Computed values

Crystal	Space group	Case	Method	Remark	Result	expt.
BaLa2O4(01-18)	R-3m	-	r2SCAN+rVV10	-	surface energy 0.93 J m⁻²	-
PdSi9	R-3m	-	GGA-PBEsol	-	formation enthalpy -0.07 eV atom⁻¹	-
YTaN2(012)	Pnma	-	r²SCAN	-	surface energy 1.91 J m⁻²	-
NaLiHgZnGa2S6	C2	(101) surface	r²SCAN	-	surface energy 0.43 J m⁻²	-
KTaSiO5	P-1	no spin	r²SCAN	-	volume 12.5 Å^3/atom	-
MoO3	I23	-	HSE	-	calculated band gap 2.79 eV	MoO3 (Pnma): band gap = 2.8 eV (powder, diffuse reflectance)
Hf2Ta2C3	C2/m	-	GGA-PBEsol	-	volume 13.0 Å^3/atom	-
Sr8Sn2Se3S	C2/m	-	r²SCAN	-	K_0 34 GPa	-
NiPd3Hg4	P4/mmm	-	r²SCAN	-	formation enthalpy -0.09 eV atom⁻¹	-
BaPbMgTeO6	F-43m	-	QSGW with the vertex	-	E_g (QSGW with vertex corrections) 5.40 eV; minimum direct band gap from QSGW with vertex corrections 5.40 eV	-
Ti6Pd16Al7	Fm-3m	-	LDA	-	volume 14.6 Å^3/atom	-
Pa3SbN4	P4/mmm	-	r²SCAN	-	K_0 141 GPa	-
ilmenite-type NiMnO3	-	-	r2SCAN+U	-	K_0 206 GPa	-
NaTmZrSe4	P2/c	-	r2SCAN+rVV10	-	volume 26.2 Å^3/atom	-
Sc6O5F8	Cm	-	r2SCAN+rVV10	-	ρ 2.71 g/cm^3; decomposition energy (negative if stable) 138 meV atom⁻¹; E_coh 6.49 eV atom⁻¹	-
PdO2	Pnma	-	r2SCAN+rVV10	-	net magnetization 0.00 μB/atom	-
NaCu3Sn2O6	C2/m	-	the study of doping limits (r2SCAN, against HSE06's band edges)	-	VBM-referenced Fermi energy at the hole-doping limit -0.30 eV; E_CBM − E_pin for n-type doping -0.16 eV	-
MgWN2	P-6m2	-	r²SCAN	-	shear modulus 207 GPa; Young's modulus E 497 GPa	-
Ca5TeSe4	R-3m	(10-17) surface	r2SCAN+rVV10	-	surface energy 0.66 J m⁻²	-
KNa3Ba2O4	P21/m	-	r2SCAN+rVV10	-	volume 17.7 Å^3/atom	-
KSc4Zr4Nb2C9F2	R-3m	-	r2SCAN+rVV10	-	K_0 169 GPa	-
K8Tl3MgTaO3F12	I4mm	-	HSE	-	calculated direct gap E_g^dir 4.56 eV	-
B37N35	P1	(100) surface	r²SCAN	may be polar	surface energy 1.50 J m⁻²	-
ScMo2N4	Pnnm	-	r²SCAN	-	shear modulus 144 GPa; Young's modulus E 358 GPa	-
ZnO	Immm	-	r²SCAN	-	volume 11.2 Å^3/atom	ZnO (P63mc): volume = 11.80 Å³/atom (diffraction)
VMnCo2	Fm-3m	-	r²SCAN	-	ρ 7.83 g/cm^3; decomposition energy (negative if stable) -34 meV atom⁻¹; E_coh 4.55 eV atom⁻¹; Fermi-level density of states 0.66 per eV per atom	-
Co3Si	Fm-3m	-	r²SCAN	-	maximum on-site magnetic moment 1.81 μ_B; saturation magnetisation μ_0M_s 1.18 T; absolute spin polarisation at the Fermi level 53 %; energy gain of the FM state over the most stable alternative spin configuration 133 meV per magnetic atom	-
Bi16O7SF32	P1	(001) surface	r2SCAN+rVV10	-	surface energy 0.45 J m⁻²	-
Pt3PbSb2	Cmcm	-	r²SCAN	-	K_0 126 GPa	-
Ta4FeSiB2(001)	I4/mcm	-	r²SCAN	-	surface energy 3.01 J m⁻²	-
W3TeSe5	P-62m	-	HSE	-	calculated direct gap E_g^dir 1.47 eV; calculated band-gap energy (incl. SOC) 1.20 eV	-
BaSrAlTaO6	F-43m	-	r2SCAN, quasi-harmonic to first order	-	mean linear thermal expansion coefficient at 300 K from r2SCAN 8.2 ×10⁻⁶ K⁻¹; mean linear CTE (300–1000 K, r2SCAN) 9.6 ×10⁻⁶ K⁻¹; r2SCAN Grüneisen parameter γ at 300 K 1.67; r2SCAN thermal pressure coefficient at 300 K 4.38 MPa/K	-